2H-WSe2, +4.5% (0001) biaxial strain by optB88-vdW -> theoretical band gap 0.51 eV; vs observed: unstrained WSe2 (P63/mmc): band gap 1.2 eV (indirect)
orthorhombic GaAgSeTe [I2_12_12_1] by TPSSh -> theoretical band gap 1.08 eV
tetragonal Rb2TeBr6 [I4/m] by evGW@r2SCAN -> theoretical band gap 4.10 eV; vs observed: Rb2TeBr6 (Fm-3m): optical gap 2.07 eV (powder, UV-visible absorption edge)
orthorhombic iridium indium boride Ir2In2B [Immm] by AM05 -> theoretical band gap 0.00 eV
hexagonal Si5C [P-6m2], uniaxial strain ∥ [1-100]: -1% by hybrid DFT (HSE06) -> theoretical band gap 0.00 eV
orthorhombic Sn2Pb2SSe3 [Pmm2] by HISS -> theoretical band gap 0.33 eV
monoclinic SrPdZnGa intermetallic [Cm] by DFT (r2SCAN) -> theoretical band gap 0.00 eV
tetragonal Ag2Lu2Sr3O5Se2 [I4/mmm], with the lattice vectors of Sr3Sc2Ag2O5Se2 by DFT (LDA) -> theoretical band gap 1.10 eV
monoclinic Sn2Pb2TeSSe2 [Pm] by hybrid DFT (HSE06) -> theoretical band gap 0.29 eV
K2LiIrCl6 [I4/m], on the lattice of Rb2LiIrCl6 by HSE12s -> theoretical band gap 3.46 eV
rhombohedral In4ZnP4S [R3m] by DFT (PBEsol) -> theoretical band gap 0.51 eV
In4AlGaN6 [Pm], -1% uniaxial strain along [100] by hybrid DFT (HSE06) -> theoretical band gap 1.29 eV